When AgScF4 (R-3m, rhombohedral) (lattice parameters set to NaScF4 values) is calculated with PBE, the lowest optical phonon frequency at Γ (imaginary shown as negative) is 78.50 1/cm.
When GaAlN2 (P3m1) is calculated with PBE, the computed direct band gap is 2.850 eV.
Experimentally, HgSe (F-43m) at ambient pressure has a highest zone-centre phonon of 132 cm⁻¹ (far-infrared reflectivity). When tiemannite (HgSe) (at a pressure of 1 GPa) is calculated with Stillinger-Weber (force field) (remark: without LO-TO splitting), the ω_max(Γ) is 220 1/cm.
When SrCdSnH2 (P3m1, trigonal) is calculated with vdW-DF-cx, the computed bandgap is 0.00 eV.
When BaCaSn2O6 (P4/mmm, tetragonal) is calculated with PBE0@PBE, the computed bandgap is 3.20 eV.
When AlB5N6 (P-62m, hexagonal) (-3% axial strain in the [1-100] direction) is calculated with PBE+D3 (remark: doubtful), the electron band mass is 0.70 m_0.
When MnZnSb2O7 (C2) (+0.8% uniaxial strain along [010]) is calculated with LDA, the volume per atom is 13.7 Å^3/atom.
We ran LDA on AgCrF3 (I4/mcm, tetragonal) (alternating spin-up and spin-down (101) planes) and found that its net magnetization is 0.04 Bohr magnetons per atom.
In experiments on CoBr2 (hexagonal, P-3m1), the ordered moment is 2.8 μB (for Co, neutron diffraction). We ran rev-vdW-DF2 on CdI2-type CoBr2 (alternating spin-up and spin-down (0001) planes) and found that its largest local spin magnetic moment μ_spin is 2.402 μ_B and its ΔE vs. the FM-initialized calculation is -14.63 meV per Co atom.
When Ga3Al5As8 (P3m1) (+2.4% biaxial strain in the (11-20) plane) is calculated with PBE, the electron band mass is 0.05 m_0.
We ran PBEsol on HfTiB4 (P6/mmm, hexagonal) and found that its density of states N(E) averaged over approximately E_F ± 0.2 eV is 0.125 states/eV per atom.
We ran PBE on Ca2Si3C (R32) and found that its volume per atom is 17.9 Å^3/atom.
When ZnSnO3 (R32, rhombohedral) is calculated with PBEsol, the volume per atom is 11.4 Å^3/atom.
In experiments on SnO2 (P42/mnm), the Young's modulus is 263 GPa (298 K). In experiments on SnO2 (rutile, P42/mnm), the shear modulus is 101.8 GPa. We ran PBEsol on fluorite-type SnO2 and found that its G_H is 63.06 GPa, its Young's modulus (Voigt–Reuss–Hill average) is 171.8 GPa, its single-crystal elastic constant C11 is 507.3 GPa, its single-crystal elastic constant C12 is 59.16 GPa and its single-crystal elastic constant C44 is 16.67 GPa.
In experiments on SiC (phase not stated), the formation enthalpy is -0.325 eV/atom (298 K). We ran PET-MAD-S 1.6 (machine-learned potential) on SiC (R3m, rhombohedral) (remark: doubtful: it includes the strain energy of another functional's geometry) and found that its ΔE_f is 0.53 eV per atom.
We ran PET-OMat-S+D3(BJ) (machine-learned potential) on rhombohedral InSe (-1.6% axial strain in the [11-20] direction) and found that its volume per atom is 29.1 Å^3/atom.
We ran PBEsol on Pd2Ni2SiGe3 (Pm, monoclinic) (+3.6% biaxial strain parallel to (001), zero out-of-plane strain) and found that its density of states N(E) averaged over approximately E_F ± 0.2 eV is 0.312 states/eV per atom, its strain energy E_s is 35.10 meV/atom and its average in-plane stress (tensile positive) is 9.888 GPa.
When WCrS4 (P-6m2, hexagonal) (lattice parameters set to WCrSe4 values) is calculated with rev-vdW-DF2 (remark: doubtful), the density of states N(E) averaged over approximately E_F ± 0.2 eV is 0.144 states/eV per atom.
We ran rVV10 on alpha-PbSnF4 (P4/nmm) (remark: doubtful) and found that its directionally averaged hole effective mass (harmonic mean) is 2.135 m_0.
We ran LDA on CuAlBr4 (Cmmm, orthorhombic) (remark: doubtful: the gap is so narrow that the bands may be inverted) and found that its electron band mass is 0.28 m_0.
When Cd3ZnSe3Te (P3m1) is calculated with PBEsol, the single-crystal elastic constant C13 is 35.41 GPa, the single-crystal elastic constant C33 is 88.53 GPa, the single-crystal elastic constant C44 is 13.56 GPa, the Voigt-Reuss-Hill Poisson ratio ν_VRH is 0.355, the speed of sound (longitudinal, polycrystalline) is 3.612 km/s and the shear sound speed (polycrystalline) is 1.714 km/s.
When RbPbI2Br (P4/mmm, tetragonal) (at a pressure of 3 GPa) is calculated with rVV10, the directionally averaged hole effective mass (harmonic mean) is 0.094 m_0.
We ran PET-OMat-S (machine-learned potential) on Ge2Sb2Se2Te3 (Cm, monoclinic) (+1.5% axial strain in the [100] direction) and found that its volume per atom is 31.1 Å^3/atom.
We ran GFN1-xTB (tight binding) on zinc-blende GaAs (F-43m) (+1.6% uniaxial strain along [110], other dimensions held) and found that its strain energy E_s is 1.780 meV/atom and its σ (uniaxial, tension positive) is 1.486 GPa.
Measurements on unstrained Se (P3121) find an electronic permittivity of 6.6 (in the basal plane, crystalline, infrared). We ran PBE+D3(BJ) on Se (P3121, trigonal) (biaxial ε_∥ = +1.5%, (0001) plane) (remark: doubtful) and found that its direction-averaged optical dielectric constant is 19.05.
We ran PBE on MnIrB2P2 (P1) (remark: doubtful) and found that its density of states N(E) averaged over approximately E_F ± 0.2 eV is 0.191 states/eV per atom.
When AgCu3Ni2Sn2 (Pm, monoclinic) is calculated with PBEsol, the lattice parameter a is 5.354 Å, the cell length b is 4.322 Å, the unit-cell parameter c is 5.466 Å, the density ρ is 9.677 g/cm³, the average nearest-neighbor distance ⟨d_NN⟩ is 2.582 Å and the cell angle beta (conventional cell) is 117.6 °.
When TiAlI6 (R3, rhombohedral) is calculated with B3LYP, the net magnetization is 0.12 Bohr magnetons per atom.
Measurements on TiNi (P21/m) find a volume of 13.64 Å³/atom (diffraction). When B2 TiNi is calculated with PBE, the volume per atom is 13.6 Å^3/atom.
We ran r2SCAN on Cs2ZnBr4 (Pnma, orthorhombic) and found that its computed bandgap is 4.53 eV.
We ran PBEsol on Co5Pd3 (Pm, monoclinic) (biaxial ε_∥ = -0.5%, (100) plane) and found that its net magnetization is 1.20 Bohr magnetons per atom.
In the lab, CdTe (F-43m) shows a Poisson's ratio of 0.4, a longitudinal speed of sound of 3.08 km/s and a Debye temperature of 160 K (calorimetric, limit T to 0 K). In the lab, CdTe (zincblende, F-43m) shows a transverse speed of sound of 1.7 km/s (300 K). When wurtzite CdTe (P63mc) is calculated with PBEsol, the single-crystal elastic constant C33 is 71.29 GPa, the single-crystal elastic constant C44 is 11.82 GPa, the Voigt-Reuss-Hill Poisson ratio ν_VRH is 0.351, the speed of sound (longitudinal, polycrystalline) is 3.216 km/s, the shear sound speed (polycrystalline) is 1.540 km/s and the Debye temperature derived from elastic moduli is 158.8 K.